DFT results

BaGaBO₃F₂ (P6₃/m) by DD-r2SCANH with spin-orbit coupling => calculated electronic band gap 9.4 eV
Co(SO4)F (P-1) by HSE06 => calculated electronic band gap 2.8 eV
C-type Er₂Si₂O₇ by HSE06 (remark: 4f levels left out) => calculated electronic band gap 6.6 eV
CaSn2O5 (Pbam) by HSE06 => calculated electronic band gap 4.0 eV
orthorhombic CaZrO3 (Pnma) by r2SCANh => calculated electronic band gap 5.5 eV
RhLa₃O₆ (P2₁/c) by HSE06 => calculated electronic band gap 3.5 eV
Sn₂BaP₂ (R3̄m) by HSE06 => calculated electronic band gap 0.2 eV
Bi₂GeO₅ (Pnma) by G0W0 with spin-orbit coupling => calculated electronic band gap 3.1 eV; vs measured: Bi2GeO5 (orthorhombic, Cmc21): optical gap = 3.35 eV (powder, nanostructure, from absorption edge near 370 nm, nanosheet microflowers, UV-vis diffuse reflectance)
HgMgSe₂ (I4̄2d) by HSE06 => calculated electronic band gap 1.7 eV
Au₁₁Sr₃ (Immm) by r2SCAN => calculated electronic band gap 0.0 eV
calcium-ferrite-type SnFeNaO₄ by r2SCAN+U => calculated electronic band gap 2.4 eV
Y₂CaSe₃ (P3̄m1) by r2SCAN => calculated electronic band gap 0.0 eV
CdAs2 (P-3m1) by HSE06 => calculated electronic band gap 0.0 eV; vs measured: CdAs2 (I4122): band gap = 1.0 eV (approximate value, crystalline)
V₂Zn₃Pb₃TeO₁₄ (P321) by HSE06 => calculated electronic band gap 4.4 eV; vs measured: band gap = 3.68 eV (trigonal)
InBa₃N (P4/mbm) by HSE06 => calculated electronic band gap 0.0 eV
PdPS (Pbcn) by DD-r2SCANH with spin-orbit coupling => calculated electronic band gap 1.5 eV; vs measured: band gap = 1.4 eV (single crystal, 300 to 450 K, thermal gap, twice the activation energy, resistivity vs temperature)
ZrHgS₂ (R3̄m) by HSE06 => calculated electronic band gap 0.4 eV
Sc₄CaGe₃O₁₃ (P6₃) by r2SCAN => calculated electronic band gap 4.5 eV
TaGaSr₂O₆ (I4/m) by HSE06 => calculated electronic band gap 5.7 eV
V₃ZrO₉ (C2/c) by r2SCAN => calculated electronic band gap 0.0 eV
TiZr₃Ra₄O₁₂ (P4/mmm) by HSE06 => calculated electronic band gap 3.3 eV
AgS₂ (Pa3̄) by HSE06 => calculated electronic band gap 0.0 eV
Sr3HoRhO6 (R-3c) by HSE06 (remark: 4f levels left out) => calculated electronic band gap 4.1 eV
Sc5Co2In4 (Pbam) by r2SCAN => calculated electronic band gap 0.0 eV
Sr2CdP2 (Cmc21) by HSE06 => calculated electronic band gap 1.6 eV
Rb₃Se₂S (P6̄2m) by HSE06 => calculated electronic band gap 1.9 eV
C15 Co₂Nb (Fd3̄m) by r2SCAN => calculated electronic band gap 0.0 eV; vs measured: band gap = 0 eV (MgCu2 type, a metal, no gap)
sulvanite-type TaCu₃Te₄ by r2SCAN+rVV10 => calculated electronic band gap 1.2 eV
AlSiTe (R3̄m) by r2SCAN+D4 => calculated electronic band gap 1.2 eV
YbCa₂O₃ (P3̄m1) by r2SCAN => calculated electronic band gap 0.0 eV
TaZrO₄ (P2₁/c) by r2SCAN => calculated electronic band gap 0.0 eV
FeSi-type RuSi (P213) by PBE0 => calculated electronic band gap 1.4 eV; vs measured: band gap = 0.31 eV (activated resistivity)